Simulation summary

crystal; space group; case; functional; remark; result; measured
LiNbO3-type magnesium metastannate; -; ε_[0001] = -2%, uniaxial; PBEsol; -; theoretical energy band gap 2.45 eV; MgSnO3 (phase not stated): optical gap 3.38 eV (film, direct allowed, spray-deposited from 1:1 Mg:Sn solution, annealed at 500 C, Tauc plot)
silver chromium disulfide; R3m; -1% biaxial strain parallel to (0001); PET-OMat-S (machine-learned potential); -; mean atomic volume 18.3 A^3/atom; unstrained AgCrS2 (R3m): volume 18.11 Å³/atom (diffraction)
Y3Sc2AlN6; P2/m; -; r2SCAN; -; heat of formation -1.78 eV/atom; -
In2Ga4AlSb7; Imm2; -; r2SCAN; -; electron band mass 0.03 mₑ; -
GeSiN2O; Cm; -0.5% biaxial strain parallel to (001); PBE+D3(BJ); -; "strain energy 0.630 meV atom⁻¹; average in-plane stress (tensile positive) -1.300 GPa"; -
Fe2PBr; R-3m; -; PET-OMat-S (machine-learned potential); -; mean atomic volume 15.6 A^3/atom; -
H2ZnO2; -; sheet, +1% biaxial strain in its plane; HSE06; -; EA 1.15 eV; -
zirconium orthogermanate; P4/nbm; -; r2SCAN; -; heat of formation -2.80 eV/atom; -
SnSiO4; I4_1md; -; PET-MAD-S 1.6+D3(BJ) (machine-learned potential); -; mean atomic volume 9.9 A^3/atom; -
Sr4Sc2Co2O9; Fmmm; -; PBE+U; -; mean atomic volume 15.3 A^3/atom; -
RuPtO4; Cmmm; -; PBEsol; -; near-Fermi-level density of states (DOS, window half-width ≈ 0.2 eV) 0.625 states/eV per atom; -
defect chalcopyrite zinc selenogallate; I-4; -; SCAN; -; theoretical min. direct gap 1.939 eV; band gap 2.2 eV (defect chalcopyrite, 298 K, approximate)
hcp metallic rhodium; P6_3/mmc; -; LDA; -; near-Fermi-level density of states (DOS, window half-width ≈ 0.2 eV) 1.599 states/eV per atom; -
TlSbS3; Pnma; -; r2SCAN; -; near-Fermi-level density of states (DOS, window half-width ≈ 0.4 eV) 0.229 states/eV per atom; -
HfZr3Si4; Pmmm; -; r2SCAN; -; near-Fermi-level density of states (DOS, window half-width ≈ 0.2 eV) 0.418 states/eV per atom; -
defect antifluorite Li6CoO4; -; -; LDA+U; -; electron band mass 1.74 mₑ; -
rock-salt zirconium monocarbide; Fm-3m; -; LDA; -; "near-Fermi-level density of states (DOS, window half-width ≈ 0.2 eV) 0.156 states/eV per atom; average band velocity magnitude at EF 5.519 10⁵ m/s; polycrystalline shear modulus in the Voigt-Reuss-Hill approximation 179.6 GPa; Young's modulus (Voigt–Reuss–Hill average) 436.0 GPa; single-crystal elastic constant C11 531.9 GPa; single-crystal elastic constant C12 115.1 GPa"; shear modulus 170 GPa (cubic, 293 K, polycrystal average from single-crystal data), Young's modulus 407 GPa (cubic, 293 K, polycrystal average from single-crystal data), C11 472 GPa (rock salt, single crystal), C12 98.7 GPa (cubic, single crystal, 298 K)
magnesia; -; ultrathin sheet; LDA; -; "⟨dNN⟩ 2.012 Å; vertical distance between the top and bottom atoms 2.173 Å; unit-cell parameter a 2.845 Å; average distance from the Mg site to its 5 nearest neighbors 2.035 Å"; -
6H-carborundum; P6_3mc; +1% biaxial strain parallel to (10-10); PBE; -; mean atomic volume 10.7 A^3/atom; unstrained SiC (6-layer polytype, P63mc): volume 10.36 Å³/atom (diffraction)
Hg2AsI; R3m; -; PBE; -; near-Fermi-level density of states (DOS, window half-width ≈ 0.2 eV) 0.084 states/eV per atom; -
WMoSe3Te; P3m1; pressurized to 3 GPa; PBE+D3(BJ); -; change in cell volume -4.771 %; -
SrZn2Sb2; P-3m1; -; optB88-vdW; doubtful; near-Fermi-level density of states (DOS, window half-width ≈ 0.2 eV) 0.047 states/eV per atom; -
potassium fluoride; Fm-3m; -; BLYP; -; mean atomic volume 20.4 A^3/atom; volume 19.11 Å³/atom (diffraction)
InGa2Al3As6; P31m; -; PBE+D3; -; mean atomic volume 24.0 A^3/atom; -
tungsten disulphide; P6_3/mmc; -; PBEsol; -; theoretical energy band gap 0.83 eV; band gap 1.4 eV (bulk, indirect)
Zr2GeSiO8; I-4; -0.8% uniaxial strain along [100]; PET-OMat-S (machine-learned potential); -; "strain energy 0.587 meV atom⁻¹; uniaxial tensile stress (negative in compression) -2.224 GPa"; -
TiV2NbS8; Pm; -; PBEsol; doubtful; highest spin moment of any atom 0.562 μB; -
Al8Te2Se3S3; Cm; -; vdW-DF-cx; -; theoretical energy band gap 1.13 eV; -
CaZn3S4; Amm2; -; WC; doubtful; directional harmonic mean hole mass ⟨1/mh*⟩⁻¹ 0.520 mₑ; -
YScInN3; Pmmm; -; PET-MAD-S 1.6+D3(BJ) (machine-learned potential); without LO-TO splitting; highest phonon wavenumber at q = 0 (without LO–TO splitting) 640 cm-1; -
Fe2SSe; P4mm; -; LDA; -; "near-Fermi-level density of states (DOS, window half-width ≈ 0.2 eV) 0.639 states/eV per atom; average band velocity magnitude at EF 2.750 10⁵ m/s"; -
Cu2CdPbSe4; P4mm; -; r2SCAN+rVV10; -; near-Fermi-level density of states (DOS, window half-width ≈ 0.2 eV) 0.410 states/eV per atom; -